Calculated properties

formula & symmetry & system & method & remark & highest zone-center phonon frequency [cm⁻¹] & experiment \\
\hline
SrGaTaS5 & C2/c & - & SevenNet-l3i5 (machine-learned potential) & without LO-TO splitting & 455 & - \\
HfSnSe2Te2 & Pm & - & r²SCAN+D3(BJ) & without LO-TO splitting & 204 & - \\
MgZn4Se4Te & Imm2 & - & PBEsol & without LO-TO splitting & 321 & - \\
MgSeO4 & I-4 & +0.75% biaxial strain in the (001) plane & PBEsol & without LO-TO splitting & 885 & - \\
SrGeF6 & Fm-3m & ε_biax = +2.4% in the (111) plane, all other strains zero & r2SCAN & without LO-TO splitting & 632 & - \\
CsVOBrCl3 & P1 & - & r2SCAN & without LO-TO splitting & 1064 & - \\
TiPdZn2 & F-43m & - & vdW-DF & without LO-TO splitting & 232 & - \\
Sn8S3SeTe4 & R-3m & - & r2SCAN & without LO-TO splitting & 153 & - \\
ZrS2 & R-3m & - & HSE06+D3(BJ) & without LO-TO splitting & 340 & ZrS2 (1T trigonal (phase I), P-3m1): highest zone-centre phonon = 332.7 cm⁻¹ (powder, Raman scattering) \\
Ca4SeTe3 & Cmmm & +3% uniaxial strain along [010], other dimensions held & r2SCAN & without LO-TO splitting & 235 & - \\
ordered GaTe0.75Se0.25 & P3m1 & [0001], [11-20] shear strain component = +1.5% & MACE-MPA-0+D3(BJ) (machine-learned potential) & without LO-TO splitting & 257 & - \\
Co2TaSi2 & I4/mmm & - & HSE06 & without LO-TO splitting & 578 & - \\
BaAuIn3 & I4mm & -1% biaxial strain in the (110) plane & PET-MAD-S 1.6 (machine-learned potential) & without LO-TO splitting & 157 & - \\
tetradymite-type Sb2SeTe2 & - & [1-100], [0001] shear strain component = +2.25% & optPBE-vdW & without LO-TO splitting & 173 & unstrained Sb2SeTe2 (rhombohedral tetradymite-type, R-3m): highest zone-centre phonon = 168 cm⁻¹ (300 K, polarised micro-Raman) \\
ScPt6Cu & P4/mmm & - & PET-OMat-S (machine-learned potential) & without LO-TO splitting & 234 & - \\
Tl3H2F & I4/mmm & - & SevenNet-0 (machine-learned potential) & without LO-TO splitting & 953 & - \\
ordered Sn0.4Ge0.2Si0.4 & R-3m & biaxially strained by -1.6% in the (0001) plane & PET-MAD-S 1.6 (machine-learned potential) & without LO-TO splitting & 436 & - \\
B2 CoAl & Pm-3m & [001], [110] shear strain component = +4.5% & HSEsol & without LO-TO splitting & 386 & - \\
Zr2TiCu & P4/mmm & +3% biaxial strain in the (100) plane & r2SCAN & without LO-TO splitting & 214 & - \\
CaAlNO & Pmc21 & - & r²SCAN+D3(BJ)-ATM & without LO-TO splitting & 745 & - \\
SnPt3Ge2 & P6/mmm & - & PBEsol & without LO-TO splitting & 240 & - \\
ScLaCuGa & F-43m & - & PET-MAD-S 1.6 (machine-learned potential) & without LO-TO splitting & 148 & - \\
TiPtIn & P63/mmc & - & PET-OMat-S (machine-learned potential) & without LO-TO splitting & 228 & - \\
InPO4 & F-43m & - & vdW-DF2 & without LO-TO splitting & 1040 & - \\